DFT results

compound & space group & case & method & remark & result & lab value \\
\hline
Al2Ga2TeSSe4 & Pm & - & rVV10 & - & atomic volume 24.4 Å³ per atom & - \\
Ga$_{5}$P$_{2}$As$_{2}$Sb & R3m, no. 160 & at the lattice parameters of In$_{5}$P$_{2}$As$_{2}$Sb & r²SCAN+SOC & - & computed band-gap energy 0.00 eV & - \\
TiNbCN & I-4m2 & - & DFT-HSE06 & - & average DOS within approximately ±0.2 eV of the Fermi level 0.283 states/eV per atom & - \\
V$_{4}$NbGe$_{4}$ & I4/m, no. 87 & - & DFT-HSE06 & without LO-TO splitting & highest-frequency Γ mode without LO–TO splitting 304 cm⁻¹ & - \\
Zn$_{2}$SnTe$_{4}$ & I$\bar{4}$, no. 82 & - & N12 & - & conduction-band effective mass 0.08 m₀ & - \\
Y$_{2}$S$_{2}$Se & Immm, no. 71 & - & optB88-vdW & - & conduction-band effective mass 0.45 m₀ & - \\
NiCuSn$_{4}$ & P4/mmm, no. 123 & [110], [001] shear strain component = +2.4% & SevenNet-0 (machine-learned potential) & without LO-TO splitting & highest-frequency Γ mode without LO–TO splitting 136 cm⁻¹ & - \\
Na2HfBrI5 & I4mm & - & DFT-r2SCAN & - & atomic volume 45.7 Å³ per atom & - \\
SrNiCuAl & R3m, no. 160 & - & rVV10 & - & formation energy per atom -0.32 eV atom⁻¹ & - \\
VMn2 & C2/m & - & MS-B86bl & doubtful: it includes the strain energy of another functional's geometry & formation energy per atom -0.02 eV atom⁻¹ & - \\
ZrTiSi & I4/mmm & - & DFT-r2SCAN & - & phonon-limited in-plane resistivity ρ$_{ab}$ at 300 K 38.07 μΩ-cm; phonon resistivity ρ$_{ph}$ parallel to c at T = 300 K 40.36 μΩ-cm; e-ph coupling constant 0.547; electronic mean free path ℓ at 300 K 3.324 nm & - \\
CdZn$_{2}$HgSeTe$_{3}$ & Cm, no. 8 & - & Stillinger-Weber (force field) & - & bulk modulus K 53 GPa & - \\
Cd$_{2}$Hg$_{2}$Se$_{3}$Te & R3m, no. 160 & - & DFT-PBEsol & - & minimum optical phonon frequency ω$_{min}$ at the Γ point (imaginary modes negative) 18.93 cm⁻¹ & - \\
RbICl$_{2}$ (rubidium dichloroiodate) & P6$_{3}$/mmc, no. 194 & - & DFT-r2SCAN & - & conduction-band effective mass 1.08 m₀ & - \\
Na$_{2}$Mg$_{2}$PBi & P4mm, no. 99 & - & PET-MAD-S 1.6 (machine-learned potential) & - & formation energy per atom -0.62 eV atom⁻¹ & - \\
TiTeSe$_{4}$ & C2/m, no. 12 & - & r²SCAN+D3(BJ) & - & minimum optical phonon frequency ω$_{min}$ at the Γ point (imaginary modes negative) 45.83 cm⁻¹ & - \\
Pt$_{9}$CdIn$_{2}$ & P$\bar{3}$m1, no. 164 & - & DFT-r2SCAN & - & formation energy per atom -0.37 eV atom⁻¹ & - \\
LiScI$_{4}$ & P2/m, no. 10 & - & PET-OMAD-S+D3(BJ) (machine-learned potential) & - & minimum optical phonon frequency ω$_{min}$ at the Γ point (imaginary modes negative) 54.08 cm⁻¹ & - \\
Cu2ZnIn2Se5 & Cm & - & DFT-HSE06 & - & formation energy per atom -0.64 eV atom⁻¹ & - \\
In$_{3}$BN$_{2}$P$_{2}$ & P$\bar{4}$m2, no. 115 & under biaxial strain of +0.75% in the (001) plane & DFT-PBEsol & - & minimum optical phonon frequency ω$_{min}$ at the Γ point (imaginary modes negative) 67.42 cm⁻¹ & - \\
Cs$_{2}$MoOBr$_{5}$ & I4mm, no. 107 & under biaxial strain of +3% in the (001) plane & DFT-PBEsol & - & largest single-site spin moment (m$_{max}$) 0.438 Bohr magnetons; ΔE vs. the undeformed cell 2.410 meV per atom; average in-plane stress (tensile positive) 0.360 GPa & - \\
CsCl-type RhIn & Pm-3m & -1.6% biaxial strain in the (110) plane & DFT (LDA) & - & minimum optical phonon frequency ω$_{min}$ at the Γ point (imaginary modes negative) 173.8 cm⁻¹ & - \\
Mo$_{2}$WH$_{3}$ & Cmcm, no. 63 & - & DFT (LDA) & - & atomic volume 8.5 Å³ per atom & - \\
wurtzite cadmium(II) oxide & - & - & rev-vdW-DF2 & - & atomic volume 16.9 Å³ per atom & CdO (Fm-3m): volume 12.94 Å³/atom (diffraction) \\